[PBE+D3(BJ)] Zr3Se2S4 [P-1], +1% biaxial strain in the (001) plane: volume = 23.0 Å³/atom
[spline MEAM (force field)] hexagonal diamond elemental silicon [P63/mmc], +3.6% (0001) biaxial strain, out-of-plane dimension fixed: lowest optical phonon at the zone centre (negative if imaginary) = 176.9 cm⁻¹
[GFN1-xTB (tight binding)] CN4Si2 [Aea2], +1.2% isotropic strain within the (001) plane: electron effective mass = 1.52 m_e
[PBE] Pb2STe [P3m1]: calculated band gap = 1.06 eV
[GFN1-xTB (tight binding)] 2H-WSe2 [P63/mmc], -1% biaxial strain in the (0001) plane: electron effective mass = 0.51 m_e
[PET-OMAD-S (machine-learned potential)] Ag3Au3Sn2 [Pmm2], uniaxial [010] strain of +0.8%: volume = 18.8 Å³/atom
[WC] LaYIn2O6 [P3m1]: electron effective mass = 0.31 m_e
[LDA] NbS2Se2W [P3m1], +1% isotropic strain within the (0001) plane: density of states within about 0.2 eV of the Fermi level = 0.477 states/eV per atom
[PBEsol] pyrochlore La2Ti2O7 [Fd-3m], -1% biaxial strain in the (001) plane: volume = 12.5 Å³/atom [lab value: unstrained La2Ti2O7 (P21): volume 12.65 Å³/atom (diffraction)]
[PBE+D3(BJ)] AgBiNF [P3m1]: density of states within about 0.2 eV of the Fermi level = 0.507 states/eV per atom, mean Fermi velocity = 4.860 10⁵ m/s
[vdW-DF-cx] Co2IP [P-6m2]: volume = 15.8 Å³/atom
[LAK] ordered Mg2InSb0.5As0.5 [P4/mmm], fixed Li4In2SbAs cell (remark: doubtful): density of states within about 0.2 eV of the Fermi level = 0.391 states/eV per atom
[TASK] NaMnAs [P4/nmm], +2.4% biaxial strain in the (110) plane, other dimensions held: magnetic moment = 0.00 μB/atom
[PBEsol] calcium dicarbide-II: calculated smallest direct gap = 2.411 eV
[PET-OMat-S (machine-learned potential)] BePbS2 [P4/mmm]: shear modulus (Hill average) = 32.83 GPa, Young's modulus (Hill average) = 83.63 GPa, elastic constant C11 = 101.9 GPa, elastic constant C12 = 56.66 GPa, elastic constant C13 = 25.50 GPa, elastic constant C33 = 135.5 GPa
[LDA] HPS3Sn, 2D sheet: electron affinity = 3.92 eV